First-principles data

Compound & Symmetry & System & Functional & Result & experimental value \\
\hline
C13H11Br2N2Sb & No. 8 & (001) plane strained biaxially by +0.8% & PBEsol & mean atomic volume 13 Å³ per atom & unstrained C13H11Br2N2Sb (Cm): volume 12.23 Å³/atom (120 K, diffraction) \\
stishovite (SiO2) & - & - & HSE06@PBE & calculated minimum direct energy gap 7.516 eV & optical gap 8.75 eV (single crystal, 290 K, optical absorption threshold) \\